monoclinic O8 P2 W1 (space group C2/m, no. 12), As replacing P (As(P)) (site 1 of 2), with 25% arsenic by HSE06 hybrid DFT => calculated max. energy gap near E_F 3.652 eV, calculated energy gap between occupied and unoccupied states 3.652 eV
C40 WSi2 by LAK => calculated max. energy gap near E_F 0.252 eV, calculated energy gap between occupied and unoccupied states 0.252 eV; vs expt.: WSi2 (hexagonal, P6222): band gap = 0.4 eV (film, thermal gap from intrinsic region above 800 K, metastable phase, sheet resistivity vs temperature)
tetragonal Al2 C1 O1 (space group I-42d, no. 122), F replacing O (F(O)), substituted fraction x = 1/8 by DD-RSH-CAM => calculated max. energy gap near E_F 2.464 eV, calculated energy gap between occupied and unoccupied states 0.000 eV
trigonal Cd1 Ga2 O6 Si1 (space group P-3m1, no. 164) by DD-PBE0 => calculated max. energy gap near E_F 2.963 eV, calculated energy gap between occupied and unoccupied states 2.963 eV
monoclinic Be2 La2 O5 (space group C2/c, no. 15), neutral H at an interstitial site (H(i)), periodic cell with 36 atoms by DFT (PBEsol) => calculated max. energy gap near E_F 3.919 eV, calculated energy gap between occupied and unoccupied states 0.019 eV
triclinic ordered Hf0.5Zr0.5S0.75Se1.25 (space group P1, no. 1) by B1WC => calculated max. energy gap near E_F 1.082 eV, calculated energy gap between occupied and unoccupied states 1.082 eV
wolframite-type MgMoO4 (space group P2/c), As substituting for Mo, 1 in 4 by HSE06 hybrid DFT => calculated max. energy gap near E_F 2.078 eV, calculated energy gap between occupied and unoccupied states 1.435 eV, total magnetization of the cell 1 μ_B, maximum local spin moment 0.427 μ_B; vs expt.: MgMoO4 (C2/m): optical gap = 4.97 eV (the energy at which the edge's Urbach tails converge, from 100 to 500 K, by optical absorption, on a single crystal)
NaAg2BiBr6 (space group R3), Ca substituting for Na, 1 in 4 by HSE06 hybrid DFT => calculated max. energy gap near E_F 2.894 eV, total magnetization of the cell 1 μ_B, maximum local spin moment 0.145 μ_B
rhombohedral Ag1 As1 O3 (space group R-3, no. 148), Li replacing Ag (Li(Ag)), substituted fraction x = 1/8 by r²SCAN0 => calculated max. energy gap near E_F 3.426 eV, calculated energy gap between occupied and unoccupied states 3.426 eV
orthorhombic Mg1 O3 V1 (space group Cmcm, no. 63), Al replacing vanadium (Al(V)), substituted fraction x = 1/8 by r²SCAN+rVV10 (remark: doubtful: the cell's symmetry or starting geometry may have kept it from a lower structure) => calculated max. energy gap near E_F 1.590 eV, calculated energy gap between occupied and unoccupied states 0.000 eV
tetragonal ordered In0.25Ga0.5Al0.25Sb (space group I-42m, no. 121) by rSCAN => calculated max. energy gap near E_F 0.474 eV, calculated energy gap between occupied and unoccupied states 0.474 eV
monoclinic ordered WS1.4Se0.6 (space group Cm, no. 8), Te replacing Se (Te(Se)) (site 3 of 3), substituted fraction x = 1/9 by HSE06+D3(BJ) => calculated max. energy gap near E_F 1.528 eV, calculated energy gap between occupied and unoccupied states 1.528 eV; vs expt.: WS1.4Se0.6 (alloy, P63/mmc): optical gap = 1.81 eV (1 layer, micro-photoluminescence peak)